Within PET-OMAD-S (machine-learned potential), rhombohedral Au4InSn in R3, rhombohedral (remark: without LO-TO splitting) is found to have a highest-frequency Γ mode without LO–TO splitting of 180 1/cm. Within GW (G₀W₀@PBE), orthorhombic GeSiO4 in Pnc2, orthorhombic is found to have a computed E_g of 5.9 eV. Within SCAN, cubic PbZrO3 in Pm-3m, cubic (at a pressure of 20 GPa) is found to have a V/N of 13 Å^3/atom. Experimentally, PbZrO3 (Pbam) at ambient pressure has a volume of 14.27 Å³/atom (100 K, diffraction). SnSi5 in C2/m (-1.5% biaxial strain in the (100) plane) was studied in PET-MAD-S 1.6 (machine-learned potential), where its ΔE vs. the undeformed cell equals 5.238 meV per atom and its direction-averaged in-plane stress σ_ip (positive for tension) equals -2.487 GPa. Within PET-OMat-S (machine-learned potential), monoclinic TaNb2W3 in P2/m, monoclinic is found to have a total energy with respect to the Amm2-ordered phase of -6.869 meV per atom. orthorhombic ZrNiSi2 in Pmn21, orthorhombic (+0.5% equibiaxial strain in (001)) was studied in LDA, where its DOS within ~0.2 eV of E_F equals 0.280 states/eV per atom. Within PET-OMat-S (machine-learned potential), SnGe3 in P63mc (-1.5% uniaxial strain along [0001]) is found to have a V/N of 27 Å^3/atom. Within r²SCAN, trigonal Al3PAs2 in P3m1, trigonal is found to have a hole effective mass (harmonic mean over directions) of 0.300 mₑ. monoclinic InAlS3 in Cm, monoclinic (-3% uniaxial deformation along [010], cell otherwise fixed) was studied in LDA, where its conduction-band effective mass equals 0.37 mₑ. CuAu-ordered Ga2PAs in P-4m2, tetragonal was studied in SCAN, where its V/N equals 21 Å^3/atom. Within GGA-PBEsol, CoNi2Cu3Sn2 in Pm (-1.5% uniaxial strain along [100]) is found to have an a-axis lattice constant of 4.629 Å, a unit-cell edge length b of 4.260 Å, a lattice parameter c of 5.238 Å, a volumetric mass density of 9.717 g/cm3, a mean NN distance of 2.568 Å and a minimum distance from Co to its nearest neighbors of 2.580 Å. Within WC, tetragonal PbTi2SnO6 in P4/mmm, tetragonal is found to have a hole effective mass (harmonic mean over directions) of 0.386 mₑ. Within LDA, a 2D sheet of ZrSSe is found to have an ionization potential of 5.9 eV. tetragonal NbCu in P4/mmm, tetragonal was studied in PET-OMAD-S (machine-learned potential), where its stiffness matrix element C44 equals 95.66 GPa, its ν_H equals 0.353, its speed of sound (longitudinal, polycrystalline) equals 5.133 km s⁻¹, its transverse acoustic velocity v_T in polycrystalline form equals 2.445 km s⁻¹ and its Debye temperature Θ_D from the average sound velocity equals 335.7 K. tetragonal HfZrO4 in P-4m2, tetragonal was studied in GGA-PBE (remark: without LO-TO splitting), where its highest-frequency Γ mode without LO–TO splitting equals 640 1/cm. Within GGA-PBE, monoclinic Ir2Pd2Si3Ge in Pm, monoclinic is found to have a volumetric mass density of 10.36 g/cm3, a mean NN distance of 2.426 Å, an a-axis lattice constant of 5.510 Å, a unit-cell edge length b of 3.560 Å, a lattice parameter c of 6.159 Å and a conventional-cell β of 90.24 deg. Within LAK, zinc-blende SiGe is found to have a V/N of 22 Å^3/atom. rhombohedral Bi2FeAlO6 in R3, rhombohedral (+1.6% equibiaxial strain in (11-20)) was studied in GGA-PBE, where its maximum spin magnetic moment on a single atom equals 3.923 μB, its ΔE vs. the undeformed cell equals 2.755 meV per atom and its direction-averaged in-plane stress σ_ip (positive for tension) equals 2.366 GPa. A 2D sheet of Mo2SSe3 (uniaxial strain ε_xx = -1.5%, x ∥ shortest lattice vector) was studied in GGA-PBE (remark: doubtful), where its ionization potential equals 5.3 eV. rhombohedral AlB4N5 in R3m, rhombohedral was studied in GGA-PBEsol, where its conduction-band effective mass equals 0.50 mₑ. Within GGA-PBEsol, a 2D sheet of MoTe2 (biaxially strained in plane by -1%) (remark: without LO-TO splitting) is found to have a highest-frequency Γ mode without LO–TO splitting of 297 1/cm. Within GGA-PBEsol, cubic BaB6 in Pm-3m, cubic is found to have a V/N of 11 Å^3/atom. As measured, it has a volume of 11.11 Å³/atom (diffraction). Within GGA-PBEsol, PtCo3SnS2 in R-3m (+1.6% uniaxial strain along [0001], other dimensions held) is found to have a net magnetic moment μ of 0.4 μB/atom. Within GGA-PBEsol, tetragonal InTe in I4/mcm, tetragonal is found to have a V/N of 30 Å^3/atom. Experiment gives InTe (Fm-3m) a volume of 29.22 Å³/atom (diffraction).